Calculated properties

DFT (LDA) predicts that Na2BiInS4 (sodium bismuth indium sulfide) (P2/m) (remark: doubtful: it includes the strain energy of another functional's geometry) has a formation energy from the elements of -0.90 eV/atom.
DFT-PBEsol predicts that K4SeS3 (P3m1) has an electron band mass of 0.57 m_0.
DFT-r2SCAN predicts that CaLaAsS (R3m) (remark: without LO-TO splitting) has a highest Γ-point phonon frequency of 219 1/cm.
DFT-HSE06 gives ordered CdSiP0.5Sb0.5As (C2) (uniaxial [010] strain of +2%, laterally clamped) a calculated Eg^dir of 1.180 eV, an elastic strain energy of 3.093 meV/atom and a σ_uniaxial (tensile > 0) of 1.990 GPa.
DFT-r2SCAN gives NbMo5W2 (P-4m2) (remark: doubtful) an energy relative to the composition-weighted average of Nb3W and Mo3W in their Pm-3n forms of -17.82 meV/atom.
DFT-PBEsol predicts that Ba2AgCu intermetallic (P4/mmm) has a K0 of 28 GPa.
DFT-PBEsol gives Ru5Rh intermetallic (P-62m) a ρ(300 K) of 10.3 uOhm cm.
DFT-HSE06 predicts that chalcopyrite silver aluminum diselenide has a calculated band gap of 2.31 eV. In experiments on it, the band gap is 2.5 eV.